First-principles data

At the PBEsol level, Cs2AgBiBr6 [Fm-3m] (+1% biaxial strain in the (001) plane) shows an average volume per atom of 35.4 Å3/atom. According to PBEsol, Rb2SeCl4IBr [I4mm] has an average volume per atom of 30.7 Å3/atom. At the Stillinger-Weber (force field) level, sphalerite ZnSe (+2.25% [110] uniaxial strain) shows an average volume per atom of 23.0 Å3/atom. Measurements on unstrained ZnSe (F-43m) find a volume of 22.76 Å³/atom (diffraction). According to EAM (force field), Ta3Mo5 [Cmmm] has an average volume per atom of 16.4 Å3/atom. At the BEEF-vdW level, SnWS4 [P-6m2] shows an average volume per atom of 22.2 Å3/atom. At the HSE06 level, PdAgMn4Nb6 [I4/mmm] shows an average volume per atom of 15.2 Å3/atom. According to HSE06+D3, AgC4N3 [Ima2] has an average volume per atom of 16.1 Å3/atom. At the GFN1-xTB (tight binding) level, Co3IrSi4 [R3] shows an average volume per atom of 12.4 Å3/atom. According to optB88-vdW, W2AlNi [Pmm2] has an average volume per atom of 14.6 Å3/atom. At the HSE06 level, Zr2CO [R-3m] (+0.5% [0001] uniaxial strain) shows an average volume per atom of 12.5 Å3/atom. At the r2SCAN level, D022 TaNi3 [I4/mmm] (+1.2% biaxial strain in the (100) plane) shows an average volume per atom of 12.1 Å3/atom. When unstrained TaNi3 (I4/mmm) is measured, the volume is 12.26 Å³/atom (diffraction). At the r2SCAN level, Mg5AsP7 [Cm] shows an average volume per atom of 18.6 Å3/atom. According to PBEsol, LiRuF6 [P312] (-1.2% biaxial strain in the (0001) plane) has an average volume per atom of 11.9 Å3/atom. At the HSE06 level, MgGeSbAsO8 [Cm] shows an average volume per atom of 12.0 Å3/atom. According to PBEsol, Ga2AlCu3S6 [C2/m] has an average volume per atom of 18.7 Å3/atom. According to PBEsol, Mg3MnSe4 [P-42m] has an average volume per atom of 25.6 Å3/atom. According to PBEsol, MgAs2 [I4122] has an average volume per atom of 23.7 Å3/atom. According to r²SCAN+rVV10, HfTiTe4 [P2/m] (at 6 GPa) has an average volume per atom of 25.3 Å3/atom. At the PBEsol level, NbTaN2 [Cmc21] shows an average volume per atom of 10.6 Å3/atom. At the rVV10 level, ZrSSe [Pmn21] shows an average volume per atom of 25.0 Å3/atom. At the r²SCAN+rVV10 level, ZnC2N2S2 [C2/m] shows an average volume per atom of 16.8 Å3/atom. According to AM05+SOC, half-Heusler SnAuMg [F-43m] has an average volume per atom of 21.9 Å3/atom. Experimentally, it has a volume of 21.95 Å³/atom (diffraction). At the PET-OMat-S (machine-learned potential) level, Ag2PtNiO4 [P2/m] (-3% [010] uniaxial strain) shows an average volume per atom of 13.2 Å3/atom. According to vdW-DF3-opt1, SnTi4PN2 [P-6m2] has an average volume per atom of 13.0 Å3/atom.